Ti2ZrMoC4 [C2/m], (001)-plane biaxial strain: -1.5%
functional: r2SCAN
theoretical band gap E_g: 0.0 eV

InGaO2, ultrathin sheet
functional: SevenNet-0 (machine-learned potential)
mean in-plane stiffness (2D Young's modulus): 56.42 N/m

wurtzite ZnTe
functional: PBEsol+D3
atomic volume: 28 Å³ per atom
measured: volume 27.59 Å³/atom (diffraction)

Ga2AlAs2Sb [P3m1]
functional: LDA
remark: without LO-TO splitting
highest Γ-point phonon frequency: 338 cm-1

InAlN2 [Cm], (100)-plane biaxial strain: +2.4%
functional: PET-OMAD-S (machine-learned potential)
strain-induced change in total energy: 14.21 meV atom⁻¹
average of the two in-plane principal stresses (tension taken as positive): 7.102 GPa

LiBiO3 [R32]
functional: PBEsol
remark: doubtful: the gap is so narrow that the bands may be inverted
hole conductivity effective mass (directional harmonic mean): 3.295 mₑ

SrMnCr4O8 [Imm2]
functional: PBE+U
theoretical band gap on the k-point mesh, which may exceed the true gap (0 if below 0.1 eV): 0.61 eV

TaW2MoS8 [Pmm2], under uniaxial strain of +2.4% in the [100] direction
functional: GFN1-xTB (tight binding)
atomic volume: 17 Å³ per atom